Calculated properties

Crystal & Space group & Case & Theory & Remark & Result & experiment \\
\hline
cubic Mg$_{3}$ZnS$_{4}$ & P$\bar{4}$3m, #215 & - & DD-r²SCANH with spin-orbit coupling & - & excess of the smallest direct bandgap over the fundamental bandgap at the DD-r2SCANH level 0.00 eV & - \\
tetragonal Cd$_{2}$GeSe$_{4}$ & I$\bar{4}$, #82 & - & DD-RSH-CAM with spin-orbit coupling & - & calculated minimum direct energy gap less the fundamental gap with the dielectric-dependent range-separated hybrid DD-RSH-CAM 0.00 eV & - \\
corundum-type indium oxide & - & - & r²SCANh & - & calculated electronic band gap 2.68 eV & optical gap = 3.7 eV (corundum (α)) \\
monoclinic Ag$_{2}$Zn$_{3}$ & C2/m, #12 & - & r²SCAN+rVV10 & - & modulus of rigidity (G) 29 GPa; modulus of elasticity in tension 81 GPa & - \\
monoclinic Ag$_{2}$HgSnSe$_{2}$S$_{2}$ & C2, #5 & - & r²SCAN+rVV10 & - & heat of formation -0.28 eV per atom & - \\
rhombohedral silver nitrate & R3c, #161 & - & the Bethe-Salpeter equation for an X-ray absorption spectrum (on r²SCAN's bands) & - & BSE-calculated cross-section σ at the first peak of the nitrogen K-edge NEXAFS spectrum 6.91 Mb & - \\
Ti8O13 & R-3 & - & r²SCAN+rVV10 & - & heat of formation -3.23 eV per atom & - \\
monoclinic Ga$_{3}$AlN$_{4}$ & Pm, #6 & - & HSE06 & - & calculated smallest direct gap 3.72 eV; bandgap calculated with spin–orbit coupling (SOC) 3.72 eV & Al0.25Ga0.75N (alloy, amorphous): optical gap = 4.1 eV (film, from transmission cutoff near 300 nm, UV-visible transmission); Ga3AlN4 (alloy, P63mc): band gap = 3.95 eV (film, 106 nm, 300 K, spectroscopic ellipsometry) \\
tetragonal MnZn$_{2}$ & I4$_{1}$/amd, #141 & - & r2SCAN & - & volume per atom 13.9 Å^3/atom & - \\
LiMn(PO4)(OH) & P-1 & - & Boltzmann equation in r²SCAN & - & off-diagonal share of the lattice thermal conductivity at 300 K from r2SCAN Boltzmann transport 9.32 %; average phonon broadening relative to mode frequency at 300 K from the BTE with the r2SCAN functional 2.70 % & - \\
rhombohedral Mg$_{2}$BiN & R$\bar{3}$m, #166 & - & r²SCANh & - & heat of formation -0.63 eV per atom & - \\
monoclinic LaZnGe$_{2}$ & P2$_{1}$/m, #11 & - & r2SCAN & - & maximum zone-center phonon frequency without the nonanalytic correction 241 cm-1; lowest optical phonon frequency 34 cm-1; in-phase vibration frequency of La and its periodic replicas 87.8 cm-1 & - \\
Ta2N & P-31m & - & r²SCAN+rVV10, for the best-conducting or the mean polarisation & above a zero of ε1 at 1.11 eV that is too damped to count & first plasmon energy E$_{p}$ (best-conducting or mean polarisation) 21.32 eV & - \\
YPdAu2 & Pmmn & - & r2SCAN & - & heat of formation -0.81 eV per atom & - \\
garnet-type La$_{3}$Sc$_{2}$Ga$_{3}$O$_{12}$ & - & - & r2SCAN & - & heat of formation -3.22 eV per atom & - \\
triclinic Bi$_{2}$AlSe$_{2}$BrCl$_{4}$ & P$\bar{1}$, #2 & - & r²SCAN+rVV10 & - & bulk modulus B 24 GPa & - \\
epsilon-Fe$_{5}$Al$_{8}$ & - & gap: HSE06 & Meep, on r²SCAN & - & best focus (BF) difference between two pitches on the photomask 10.6 nm; photomask dense-line image contrast 90.9 % & - \\
orthorhombic Ba$_{3}$Sr$_{4}$O$_{7}$ & Immm, #71 & - & harmonic phonons in HSE06 (as a correction to r²SCAN's) & - & mean phonon wavenumber at the HSE06 level 190 cm-1; E$_{ZPE}$ from HSE06 phonons 35.3 meV per atom; HSE06-calculated lowest vibrational frequency among modes that double the unit cell (negative for an unstable mode) 32 cm-1; maximum phonon frequency (HSE06) 454 cm-1; one-dimensional root-mean-square displacement of barium at 0 K (HSE06) 0.0368 Å; Ba mean force constant ⟨F⟩ from HSE06 107.3 N/m & - \\
monoclinic AgAuS$_{2}$ & C2/m, #12 & - & r2SCAN & - & bulk modulus B 33 GPa & - \\
Cd5OS4 & I-4m2 & (118) surface & r2SCAN & - & specific surface energy 0.60 J/m² & - \\
cubic Th$_{2}$IrAu & Fm$\bar{3}$m, #225 & - & r2SCAN & - & ρ 14.68 g cm⁻³; E$_{coh}$ per atom 6.26 eV per atom; DOS at E$_{F}$ 1.005 per eV per atom & - \\
orthorhombic zirconium diphosphide & Pnma, #62 & - & r2SCAN & - & heat of formation -1.08 eV per atom & - \\
scheelite-type sodium cerium molybdate & I$\bar{4}$, #82 & - & r²SCAN+U, with HSE06's ε∞ & - & static dielectric constant 13.5 & - \\
cubic Fe$_{7}$Al & Im$\bar{3}$m, #229 & - & r2SCAN & - & ρ 7.28 g cm⁻³; E$_{compound}$ − E$_{competing}$ phases 6 meV per atom; E$_{coh}$ per atom 4.63 eV per atom; DOS at E$_{F}$ 0.37 per eV per atom & - \\
La3TiO & Pm-3m & - & r²SCAN+rVV10 & - & volume per atom 25.8 Å^3/atom & - \\
orthorhombic Ni$_{4}$InSb & Cmcm, #63 & - & r²SCAN+rVV10 & - & modulus of rigidity (G) 72 GPa; modulus of elasticity in tension 188 GPa & - \\
orthorhombic Li$_{3}$Ag & Pmmn, #59 & - & r2SCAN & - & net magnetic moment μ 0.00 μ_B/atom & - \\
triclinic NaC$_{10}$NF$_{14}$ & P$\bar{1}$, #2 & - & r2SCAN & - & modulus of rigidity (G) 4 GPa; modulus of elasticity in tension 10 GPa & - \\
Pr3BiTe2 & Cmmm & - & r²SCAN+rVV10 & - & ρ 7.39 g cm⁻³; E$_{compound}$ − E$_{competing}$ phases 0 meV per atom; DOS at E$_{F}$ 0.45 per eV per atom & - \\
chalcopyrite copper aluminum ditelluride (1 1 0) surface & - & - & r2SCAN & - & specific surface energy 0.39 J/m² & - \\
cubic In$_{7}$AlAs$_{8}$ & F$\bar{4}$3m, #216 & - & r2SCAN & - & bulk modulus B 60 GPa & - \\
hexagonal strontium gallate & P6$_{3}$, #173 & - & r2SCAN & - & ρ 4.79 g cm⁻³; E$_{compound}$ − E$_{competing}$ phases 19 meV per atom; E$_{coh}$ per atom 5.13 eV per atom & - \\